First-principles data

TiMo2Ta2C5 in I4/mmm, no. 139 was studied in r2SCAN, where its ρ_calc equals 10.31 g/cm³, its mean nearest-neighbour (NN) spacing equals 2.153 Å, its a equals 3.114 Å, its c-axis lattice parameter equals 21.99 Å and its average distance from the Mo site to its 6 nearest neighbors equals 2.199 Å.
wurtzite MgS (initial space group Cmc21) was studied in GW (G₀W₀@PBE), where its calculated E_gap equals 5.1 eV.
Within SevenNet-l3i5 (machine-learned potential), ThNi2Ge2 in I4/mmm (+0.75% biaxial strain in the (001) plane) is found to have a total energy per atom referenced to zero strain of 0.936 meV per atom and an average in-plane stress (tensile positive) of 1.173 GPa.
Within PBE, TiScLa2O6 in P4/mmm, no. 123 (at 3 GPa) is found to have a dilatation ΔV/V of -1.737 %.
RhTe2 in Pnnm, no. 58 was studied in PET-OMat-S (machine-learned potential), where its wavenumber of the lowest-lying optical phonon at the Brillouin zone centre (negative if imaginary) equals 68.43 cm^-1.
Pd5Sc in F-43m, no. 216 was studied in optB88-vdW, where its density of states within about 0.2 eV of the Fermi energy equals 0.816 states/eV per atom.
Zr2CO in R-3m, no. 166 was studied in PBE, where its enthalpy of formation equals -1.8 eV per atom.
Within TPSS, clinopyroxene MgGeO3 (at 4.5 GPa) is found to have a reciprocal of the direction-averaged inverse hole effective mass of 2.012 mₑ.
Within optB88-vdW, a sheet of MgSnO2 (uniaxial strain of -3% parallel to the shortest primitive vector) (remark: doubtful) is found to have a conduction band minimum below the vacuum level of 1.7 eV.
AlInPSb in R3m, no. 160 (under biaxial strain of +1% in the (0001) plane) was studied in r2SCAN, where its strain perpendicular to the (0001) plane equals -0.514 %.
Within PBEsol, In2GeSiO7 in Cm, no. 8 (applied [100]–[010] shear of +4.5%) is found to have a mean nearest-neighbour (NN) spacing of 1.764 Å, a shortest O–neighbor distance in the first coordination shell of 1.613 Å and a longest O bond length in the first coordination shell of 1.762 Å.
Within HSE06, In3Ga2AlSb6 in P3m1 (remark: doubtful: the step to a band edge, which was taken from another method's bands, may not hold here) is found to have a calculated E_gap of 0.2 eV.
Within PBE, PdTiZr2Si4 in Pm, no. 6 (+2.4% (010) biaxial strain, out-of-plane dimension fixed) is found to have a calculated E_gap of 0.0 eV.
Measurements on Mo2Se3Te (alloy, P63/mmc) find an optical gap of 1.42 eV (1 layer, photoluminescence peak). Within HSE06, Mo2Se3Te in P3m1, no. 156 is found to have a calculated lowest direct bandgap of 1.530 eV.
GaInO3 in Pnma, no. 62 was studied in r2SCAN, where its enthalpy of formation equals -1.9 eV per atom.
ZnHgSSe in Pmm2, no. 25 was studied in MACE-MPA-0 (machine-learned potential), where its bulk modulus equals 52 GPa.
Within PET-OMat-S (machine-learned potential), Pb3Sn2Ge5 in I-4m2, no. 119 is found to have an enthalpy of formation of 0.2 eV per atom.
A sheet of GaS (in-plane εxx = εyy = +4.8%) was studied in PBE, where its mean nearest-neighbour (NN) spacing equals 2.424 Å, its thickness between the outermost atoms equals 4.501 Å, its shortest S–neighbor distance in the first coordination shell equals 2.424 Å and its longest S bond length in the first coordination shell equals 2.424 Å.
Ga3P2Sb in P3m1, no. 156 (in the Ga3As2Sb lattice) was studied in PBEsol, where its mean nearest-neighbour (NN) spacing equals 2.472 Å and its average distance from the P site to its 4 nearest neighbors equals 2.469 Å.
Within r2SCAN+D4, CaMg2As2 in P-3m1 is found to have a reciprocal of the direction-averaged inverse hole effective mass of 0.286 mₑ, a VRH shear modulus G of 41.60 GPa, a Young's modulus (Voigt–Reuss–Hill average) of 100.1 GPa, an elastic stiffness coefficient c11 of 115.3 GPa and an elastic stiffness coefficient c12 of 36.32 GPa.
Sn2Si2CGe3 in R3m, no. 160 was studied in PET-MAD-S 1.6 (machine-learned potential), where its VRH shear modulus G equals 42.05 GPa, its Young's modulus (Voigt–Reuss–Hill average) equals 105.9 GPa, its elastic stiffness coefficient c11 equals 133.0 GPa, its elastic stiffness coefficient c12 equals 42.73 GPa, its elastic stiffness coefficient c13 equals 37.64 GPa and its elastic stiffness coefficient c33 equals 159.4 GPa.
Within r2SCAN, SnSi5 in P2_1/m, no. 11 (+2% (001) biaxial strain, out-of-plane dimension fixed) is found to have a reciprocal of the direction-averaged inverse hole effective mass of 0.234 mₑ, a total energy per atom referenced to zero strain of 11.25 meV per atom and an average in-plane stress (tensile positive) of 3.873 GPa.
Experiment gives FeLiPO4 (Pnma) a saturation moment per atom of 0.6286 μB (orthorhombic olivine, single crystal, in a saturating field, 5 K, pulsed-field magnetization). Within PBE+U, olivine FeLiPO4 is found to have a net spin moment of 0.0 Bohr magnetons per atom.
NaSn3 in Pm-3m was studied in PET-MAD-S 1.6 (machine-learned potential) (remark: without LO-TO splitting), where its highest phonon wavenumber at q = 0 (without LO–TO splitting) equals 181 cm^-1.
Within PBE, Sr2CdAlBi4 in I-4m2 (-3% biaxial strain in the (001) plane) is found to have a density of states within about 0.2 eV of the Fermi energy of 0.261 states/eV per atom, a total energy per atom referenced to zero strain of 13.99 meV per atom and an average in-plane stress (tensile positive) of -2.412 GPa.
VZrSr2O6 in P4/mmm, no. 123 was studied in WC (remark: doubtful: it includes the strain energy of another functional's geometry), where its enthalpy of formation equals -3.2 eV per atom.
Within r2SCAN+rVV10, VZrHf2Se8 in P-3m1, no. 164 (remark: doubtful: it includes the strain energy of another functional's geometry) is found to have an enthalpy of formation of -1.3 eV per atom.
Na2GeO2 in C2/c, no. 15 was studied in PBE (remark: doubtful), where its wavenumber of the lowest-lying optical phonon at the Brillouin zone centre (negative if imaginary) equals -148.8 cm^-1.
In experiments on CuCl (F-43m), the band gap is 3.3 eV (at the zone centre). zinc-blende CuCl in F-43m, no. 216 was studied in rev-vdW-DF2, where its calculated E_gap equals 0.3 eV.
PbSiGe2 in Pmm2, no. 25 (+4.5% strain applied along the [100] axis) was studied in PBE (remark: doubtful), where its density of states within about 0.2 eV of the Fermi energy equals 0.116 states/eV per atom.
Within PBEsol, altaite (PbTe) (under biaxial strain of +0.5% in the (001) plane) is found to have a total energy per atom referenced to zero strain of 0.645 meV per atom and an average in-plane stress (tensile positive) of 0.627 GPa.
RePtTe4 in P2/m, no. 10 was studied in rev-vdW-DF2, where its enthalpy of formation equals 0.0 eV per atom.